Formula; Space group; Functional; Computed bandgap [eV]; observed
HgBeBr4; P-42c; HSE06+D3; 3.16; -
orthorhombic K2GeAs2; Ibam; HSE; 1.58; -
hexagonal SrLaBr5; P63/m; DD-r2SCANH with spin-orbit coupling; 5.80; -
cubic Sc2NiCu; Fm-3m; GGA-PBE; 0.00; -
hexagonal SrGaAsO; P63mc; r²SCAN; 1.78; -
BiOCl; Pnma; HSE; 4.06; BiOCl (matlockite, P4/nmm): band gap = 3.3 eV (indirect, approximate)
monoclinic MgZn3Ti2O8; C2/c; PBE0; 4.35; -
2H-molybdenum ditelluride; P63/mmc; HSE; 1.13; band gap = 1.0 eV (single crystal, resistivity versus temperature)
K2PtF6; P-3m1; r²SCAN; 3.17; -
orthorhombic PbHgO2; Pnma; HSE; 2.81; -
Rb2SnCl6; Fm-3m; HSE; 3.79; optical gap = 4.42 eV (powder, diffuse reflectance)
rhombohedral BaCa3Zr4O12; R3; GW (G₀W₀@r2SCAN); 6.27; -